MnAu4Ag (P4/mmm); r2SCAN (remark: not the ground state); unit cell dimension a: 3.437 angstrom; cell length c: 8.779 angstrom; density: 15.22 g cm⁻³; ⟨d_NN⟩: 2.825 angstrom; shortest interatomic distance: 2.800 angstrom
ScRu2Ge2 (I4/mmm); r2SCAN; unit cell dimension a: 4.194 angstrom; cell length c: 9.567 angstrom
double perovskite Sr2CoMoO6 (I4/m); r2SCAN; unit cell dimension a: 5.493 angstrom; cell length c: 8.124 angstrom; density: 5.774 g cm⁻³; ⟨d_NN⟩: 2.069 angstrom; average distance from Sr to its 12 nearest neighbors: 2.795 angstrom [measured: a = 5.562, c = 7.947 Å (295 K, neutron powder diffraction)]
Nb2CrRu (P4/mmm); r2SCAN; unit cell dimension a: 3.113 angstrom; cell length c: 6.266 angstrom; density: 9.269 g cm⁻³; ⟨d_NN⟩: 2.684 angstrom; shortest interatomic distance: 2.665 angstrom
Co2PdNi5 (R3m), Pt substituting for Ni (site 2 of 5), 20% Pt; r2SCAN; unit cell dimension a: 2.597 angstrom; cell length c: 49.34 angstrom; average distance from the impurity site to the 12 nearest atoms: 2.626 angstrom; ΔV/V (per-atom volumes): 6.737 %
Zn3S2Se (P-4m2), Te(Se), 1/8 substitution; r2SCAN; unit cell dimension a: 3.894 angstrom; cell length c: 16.46 angstrom; average distance from the impurity site to the 4 nearest atoms: 2.565 angstrom; ΔV/V (per-atom volumes): 1.049 %
C15 TiCo2 (Fd-3m), Ge(Co), 1/16 substitution; r2SCAN; unit cell dimension a: 6.609 angstrom; average distance from the impurity site to the 6 nearest atoms: 2.356 angstrom; ΔV/V (per-atom volumes): 1.393 %
Ta2Co (I4/mcm), Ge(Co), 1/8 substitution; r2SCAN; unit cell dimension a: 6.121 angstrom; cell length c: 4.969 angstrom; average distance from the impurity site to the 10 nearest atoms: 2.644 angstrom; ΔV/V (per-atom volumes): 1.461 %
monoclinic ZrO2 (P21/c); HSE06; unit cell dimension a: 5.150 angstrom; lattice parameter b: 5.199 angstrom; cell length c: 5.322 angstrom; density: 5.826 g cm⁻³; ⟨d_NN⟩: 2.081 angstrom; β angle of the conventional unit cell: 99.56 deg [measured: a = 5.147, b = 5.204, c = 5.313 Å (X-ray powder diffraction, on the paper's own axes), density 5.83 g/cm³ (monoclinic)]
ZrTiCoPd (P4mm); r2SCAN; unit cell dimension a: 2.975 angstrom; cell length c: 7.016 angstrom; density: 8.141 g cm⁻³; ⟨d_NN⟩: 2.617 angstrom; shortest interatomic distance: 2.471 angstrom
PbHgZn2Te4 (Pmm2); HSE06; unit cell dimension a: 4.517 angstrom; lattice parameter b: 9.202 angstrom; cell length c: 6.691 angstrom
HfRuCoAl (F-43m), Sn substituting for Al, 1 in 8; r2SCAN; unit cell dimension a: 6.139 angstrom; average distance from the impurity site to the 8 nearest atoms: 2.697 angstrom; ΔV/V (per-atom volumes): 1.268 %
antiperovskite La3InC; PBEsol; unit cell dimension a: 5.165 angstrom; density: 6.551 g cm⁻³; ⟨d_NN⟩: 2.796 angstrom; average distance from C to its 6 nearest neighbors: 2.583 angstrom [measured: a = 5.197 Å]
Ti2Si3C5 (Imm2); r2SCAN; unit cell dimension a: 3.152 angstrom; lattice parameter b: 16.34 angstrom; cell length c: 4.427 angstrom
MgBi2O4 (C2/m); HSE06; unit cell dimension a: 10.34 angstrom; lattice parameter b: 3.365 angstrom; cell length c: 6.727 angstrom; density: 7.930 g cm⁻³; ⟨d_NN⟩: 2.088 angstrom; β angle of the conventional unit cell: 115.0 deg
mitrofanovite Pt3Te4 (R-3m), Se substituting for Te (site 1 of 2), 1 in 16; r2SCAN; unit cell dimension a: 3.992 angstrom; cell length c: 36.94 angstrom; average distance from the impurity site to the 3 nearest atoms: 2.589 angstrom; ΔV/V (per-atom volumes): -0.848 %
fcc Ni; PBEsol; unit cell dimension a: 3.461 angstrom; density: 9.402 g cm⁻³; ⟨d_NN⟩: 2.447 angstrom; average distance from Ni to its 12 nearest neighbors: 2.447 angstrom [measured: a = 3.52 Å (cubic, 300 K), density 8.9 g/cm³ (cubic, 293 K)]
La2Pt3As (Fmmm), Zn(As), 1/6 substitution; r2SCAN; unit cell dimension a: 8.014 angstrom; lattice parameter b: 8.863 angstrom; cell length c: 15.37 angstrom; average distance from the impurity site to the 3 nearest atoms: 2.484 angstrom; ΔV/V (per-atom volumes): -0.167 %
In2Ga3Sb5 (F222), As(Sb) (next to 4 Ga and 2 Sb), 1/15 substitution; r2SCAN; unit cell dimension a: 3.156 angstrom; lattice parameter b: 7.892 angstrom; cell length c: 39.81 angstrom; average distance from the impurity site to the 6 nearest atoms: 2.836 angstrom; ΔV/V (per-atom volumes): -1.322 %
GdNiO3 (R-3c), N(O), with 16.7% nitrogen; PBEsol; unit cell dimension a: 5.393 angstrom; cell length c: 12.39 angstrom; average distance from the impurity site to the 2 nearest atoms: 1.834 angstrom; ΔV/V (per-atom volumes): -0.018 %
NbNi2 (Cmcm); PBEsol; unit cell dimension a: 7.779 angstrom; lattice parameter b: 4.466 angstrom; cell length c: 4.418 angstrom; density: 9.102 g cm⁻³; ⟨d_NN⟩: 2.523 angstrom; shortest interatomic distance: 2.523 angstrom
SiO2 (P1), Mg(Si) (site 2 of 4), 1/8 substitution; r2SCAN; unit cell dimension a: 4.716 angstrom; lattice parameter b: 6.983 angstrom; cell length c: 7.419 angstrom; average distance from the impurity site to the 4 nearest atoms: 1.924 angstrom; ΔV/V (per-atom volumes): 1.004 %
Sr2CrO3 (Immm); r2SCAN; unit cell dimension a: 3.535 angstrom; lattice parameter b: 3.956 angstrom; cell length c: 12.92 angstrom; density: 5.058 g cm⁻³; ⟨d_NN⟩: 2.167 angstrom; average distance from Cr to its 4 nearest neighbors: 2.002 angstrom
Sr2In3 (C2/m); r2SCAN; unit cell dimension a: 11.10 angstrom; lattice parameter b: 11.16 angstrom; cell length c: 5.251 angstrom
Fr3TeSe (P3), Sb(Se), 1/6 substitution; PBEsol; unit cell dimension a: 9.780 angstrom; cell length c: 5.874 angstrom; mean shortest interatomic distance from the doping site: 2.593 angstrom; ΔV/V (per-atom volumes): 1.196 %
rocksalt AlP (Fm-3m); r2SCAN; unit cell dimension a: 5.040 angstrom; density: 3.008 g cm⁻³; ⟨d_NN⟩: 2.520 angstrom; average distance from P to its 6 nearest neighbors: 2.520 angstrom [measured: AlP (sphalerite, F-43m): density 2.36 g/cm³ (X-ray density)]
Sc5Bi4Te (I4/m); r2SCAN; unit cell dimension a: 9.472 angstrom; cell length c: 5.992 angstrom; density: 7.341 g cm⁻³; ⟨d_NN⟩: 2.982 angstrom; average distance from Bi to its 6 nearest neighbors: 2.992 angstrom
CrMn2Ni (Fm-3m); PBEsol (remark: doubtful); unit cell dimension a: 5.644 angstrom
BiVO4 (Pnna); r2SCAN; unit cell dimension a: 5.754 angstrom; lattice parameter b: 11.06 angstrom; cell length c: 4.889 angstrom
Zr3TaSi2 (Fmm2); r2SCAN; unit cell dimension a: 5.241 angstrom; lattice parameter b: 9.054 angstrom; cell length c: 9.287 angstrom
In6CN2 (P-1); r2SCAN; unit cell dimension a: 3.462 angstrom; lattice parameter b: 6.078 angstrom; cell length c: 7.815 angstrom; density: 7.776 g cm⁻³; ⟨d_NN⟩: 2.353 angstrom; average distance from N to its 6 nearest neighbors: 2.389 angstrom
Ti3InN (Pm-3m), Ge substituting for In, 12.5% Ge; PBEsol; unit cell dimension a: 4.138 angstrom; average distance from the impurity site to the 12 nearest atoms: 2.815 angstrom; ΔV/V (per-atom volumes): -0.796 %